DFT results

SrPbSn$_2$O$_6$ (P4/mmm)
functional: r2SCAN
V/N: 13 Å^3/atom

CdZnSe$_2$ (P3m1)
functional: Stillinger-Weber (force field)
V/N: 25 Å^3/atom

BaSrRu2O6 (Fm-3m)
functional: LDA
net magnetization: 0.2 Bohr magnetons per atom

Sr$_4$Bi$_2$O (I4/mmm)
functional: PBE
minimum optical phonon frequency ω$_{min}$ at the Γ point (imaginary modes negative): -55.52 cm⁻¹

ZrHf5C6 (C2/m)
functional: PW91
D(E) averaged from about 0.4 eV below to about 0.4 eV above E$_F$: 0.147 states/eV per atom

InGaZnO$_4$ (R3m), -1% (0001) biaxial strain
functional: PBE
effective mass of electrons: 0.20 m0
experimental value: unstrained InGaZnO4 (R-3m): electron mass 0.2 m_e (Seebeck coefficient against carrier density)

ScAlN$_2$ (P3m1), +3.6% strain applied along the [11-20] axis
functional: PBE
minimum optical phonon frequency ω$_{min}$ at the Γ point (imaginary modes negative): 209.8 cm⁻¹
average high-frequency dielectric constant: 5.928

TaNbN$_2$ (Cm)
functional: PBEsol
D(E) averaged from about 0.4 eV below to about 0.4 eV above E$_F$: 0.545 states/eV per atom

wurtzite CdS (P6$_3$mc)
functional: PBE+D3
V/N: 25 Å^3/atom
experimental value: volume 25.12 Å³/atom (diffraction)

BaCaTi2O6 (P4/mmm), +1.6% uniaxial strain along [110]
functional: PBE
elastic strain energy: 2.444 meV/atom
σ (uniaxial, tension positive): 4.164 GPa

Sr$_2$TiSnO$_6$ (Fm-3m)
functional: PBEsol
V/N: 13 Å^3/atom

ScGaN2 (P3m1)
functional: HSE06
calculated energy band gap: 3.3 eV

NbWV$_2$O$_8$ (Imm2)
functional: PBEsol
net magnetization: 0.4 Bohr magnetons per atom

Cd$_2$Hg$_2$S$_3$Se (P3m1)
functional: PBEsol
V/N: 26 Å^3/atom

HfS$_2$ (P-3m1), at the lattice parameters of HfSe$_2$
functional: optB88-vdW
remark: without LO-TO splitting
highest phonon wavenumber at q = 0 (without LO–TO splitting): 299 cm⁻¹
experimental value: unstrained HfS2 (1T, P-3m1): highest zone-centre phonon 340.2 cm⁻¹ (300 K, Raman scattering)

SrCoF$_5$ (C2/c)
functional: PBE+U
highest spin magnetic moment among all atomic sites: 3.260 μ_B

SnSiC$_2$ (P6$_3$mc)
functional: PBE
static dielectric constant ε$_0$: 12

CdZnW$_2$O$_8$ (P2), +1.6% (100) biaxial strain, out-of-plane dimension fixed
functional: PBE0
calculated smallest direct gap: 5.043 eV

Bi$_2$IrCoO$_6$ (P4mm)
functional: LDA
remark: doubtful: it includes the strain energy of another functional's geometry
enthalpy of formation: -1.2 eV/atom

HfTiN$_2$ (P4/mmm), +3% (001) biaxial strain
functional: vdW-DF-cx
minimum optical phonon frequency ω$_{min}$ at the Γ point (imaginary modes negative): 194.7 cm⁻¹

HgZnSe$_2$ (P3m1), P3m1-ordered, unlike-pair fraction 38%
functional: PBE
enthalpy of formation: -0.4 eV/atom

Cs$_3$RbCl$_4$ (Cmmm), -1% (001) biaxial strain
functional: PBE
lattice constant a: 8.236 angstrom
b: 16.46 angstrom
c: 4.171 angstrom
ρ$_{calc}$: 3.676 g/cc
average nearest-neighbor distance ⟨d$_{NN}$⟩: 3.546 angstrom
shortest Rb nearest-neighbour distance: 3.526 angstrom

CoPt$_2$NiSi$_4$ (Pm)
functional: PBEsol
enthalpy of formation: -0.7 eV/atom

PtInGa (F-43m)
functional: PET-OMAD-S (machine-learned potential)
enthalpy of formation: -0.5 eV/atom